Simulation summary

orthorhombic Al1 Gd7 O32 V8 [Fmm2]
functional: HSE
remark: the magnetic order is undecided
site magnetic moment (max.): 6.88 Bohr magnetons
volume magnetization μ$_{0M}$: 0.13 T
energy change from FM to the most stable non-FM ordering: -1 meV per magnetic atom

orthorhombic Al1 C4 N1 Si4 [Pmn2$_1$]
functional: r²SCAN
bulk modulus: 224 GPa

Cs15AgPd8I16Cl32 [C2]
functional: HSEsol
average volume per atom: 32.9 A^3/atom

triclinic Cu13 Nb9 O36 Ta3(010) surface [P1]
functional: r²SCAN
E$_{surf}$: 0.67 J m-2

Al2Cr3O12 [Pbcn]
functional: r²SCAN
bulk modulus: 75 GPa

rhombohedral F48 Mg8 Pb1 Si7(01$\bar{1}$2) surface [R$\bar{3}$]
functional: r²SCAN
remark: may be polar
E$_{surf}$: 0.70 J m-2

triclinic Li1 O23 Sc1 Zr11 [P1]
functional: r²SCAN
average volume per atom: 11.8 A^3/atom

Mo2O5 [Pmmn]
functional: r2SCAN+U
heat of formation: -1.92 eV per atom

triclinic K4 Mn1 Nb2 Te8 [P$\bar{1}$]
functional: r2SCAN+rVV10
net spin moment: 0.00 μ_B/atom

tetragonal Ga1 Ni5 Tl2 [I4/mmm]
functional: r²SCAN
average volume per atom: 15.8 A^3/atom

α-BiB$_3$O$_6$
functional: r²SCAN
hole self-trapping energy: 0.53 eV
self-trapped hole level depth: 2.03 eV

monoclinic Hf22 N16 Nb1 O24 Ta1 [Pm]
functional: r2SCANh
calculated band gap with SOC: 1.49 eV
ρ$_{calc}$: 9.04 g/cm³
E$_{hull}$ (compound itself excluded from the hull): 69 meV atom⁻¹

GeSi2N4 [P21/m]
functional: r²SCAN
bulk modulus: 235 GPa

tetragonal Ge1 O8 Zr3(001) surface [I$\bar{4}$2m]
functional: r²SCAN
remark: with the H2O split
ΔE$_{ads}$ of H$_2$O: -1.29 eV

Nd2Re3B6 [C2/c]
functional: r²SCAN
remark: 4f moments left out
net spin moment: 0.00 μ_B/atom

MgBe2Al2N4 [P-3m1]
functional: r²SCAN
ρ$_{calc}$: 3.18 g/cm³
E$_{hull}$ (compound itself excluded from the hull): 87 meV atom⁻¹
cohesion energy: 5.27 eV per atom

cubic Mg4 Ru12 W13(211) surface [I$\bar{4}$3m]
functional: r²SCAN
E$_{surf}$: 2.73 J m-2

monoclinic As2 O7 Zr1 [P2$_1$/c], He at an interstitial site
functional: r²SCAN
remark: in a cell of 40 atoms
interstitial helium binding energy: -0.08 eV
relaxation volume of one He interstitial: 5.6 Å^3

LuRhO3 [R-3]
functional: r²SCAN
heat of formation: -2.28 eV per atom
expt.: LuRhO3 (Pnma): formation enthalpy = -1180 kJ/mol, or -2.45 eV per atom (at 298 K, by a solid-electrolyte electrochemical cell)

MgZnO2 [Pmc21]
functional: r2SCAN+rVV10
calculated lowest direct bandgap: 2.62 eV
expt.: MgZnO2 (alloy, P63mc): band gap = 4.5 eV (film)

rhombohedral Hg8 Mg7 S8 Se8 Tc1 [R3m]
functional: r2SCAN+rVV10
heat of formation: -0.75 eV per atom

orthorhombic Ag3 Ca5 Pd24(310) surface [Cmm2], another cut
functional: r²SCAN
E$_{surf}$: 1.30 J m-2

Sc5Bi3 [P63/mcm], (0001) surface
functional: r2SCAN+rVV10
E$_{surf}$: 0.98 J m-2

tetragonal Ag8 Eu1 Ga8 Hg15 S32 [P$\bar{4}$]
functional: r²SCAN
remark: the magnetic order is undecided
net spin moment: 0.11 μ_B/atom

cubic Cu1 F6 Na3 [Ia$\bar{3}$]
functional: r2SCAN+U
shear modulus: 24 GPa
Young's modulus: 62 GPa

orthorhombic Cu9 Sn8 [Fmm2]
functional: r²SCAN
heat of formation: 0.02 eV per atom

NaSr5Ni8Zn2Si2 [P-3m1]
functional: r2SCAN+rVV10
weighted surface energy of the Wulff shape: 0.62 J m-2
Wulff area ratio A$_{hkl}$/A$_{total}$ for the dominant form: 62 %
flatness of the crystal's equilibrium form: 3.24
degree of elongation of the equilibrium particle shape: 1
Wulff crystal sphericity: 0.72
energy of formation of a 5 nm nanocrystal: -0.131 eV per atom

orthorhombic Hf6 N1 Zr3 [Cmc2$_1$]
functional: r²SCAN
heat of formation: -0.42 eV per atom

tetragonal Al1 Mn1 V8 [P4/m]
functional: r²SCAN
net spin moment: 0.00 μ_B/atom

GaVO4 [C2/m]
functional: GGA-PBEsol
bulk modulus: 150 GPa

rhombohedral Ga1 Ge1 Se1 [R$\bar{3}$m]
functional: vdW-DF-cx
calculated VBM–CBM gap: 0.09 eV

BaZnAl4Si2 [P4/mmm]
functional: r²SCAN
ρ$_{calc}$: 3.64 g/cm³
cohesion energy: 3.61 eV per atom
density of states at the Fermi level: 0.211 per eV per atom